Calculated properties

Crystal & Space group & Method & Mean atomic volume [Å³ per atom] & experiment \\
\hline
Pb$_3$O$_2$(CO$_3$) & No. 62 & r2SCAN+rVV10 & 16 & volume = 16.12 Å³/atom (diffraction) \\